Simulation summary

HfTaNbC<sub>3</sub> (P-3m1, #164) by hybrid DFT (HSE06) (remark: without LO-TO splitting) -> top optical phonon 720 cm⁻¹
Cs2Bi2O5 (P1), -0.75% uniaxial strain along [100] by DFT (r2SCAN) (remark: doubtful: this method may have relaxed the cell to another structure than the given one) -> static permittivity 10.3
ordered SrSi<sub>0.5</sub>Ge<sub>0.5</sub>O<sub>3</sub> (P2<sub>1</sub>, #4) by DFT (PBEsol) -> volume 14.4 Å³ per atom
ZrSiO4 (F-43m) by DFT (r2SCAN) -> calculated band gap 5.43 eV [expt.: ZrSiO4 (I41/amd): band gap 7.1 eV (estimate from synchrotron-excited luminescence spectra)]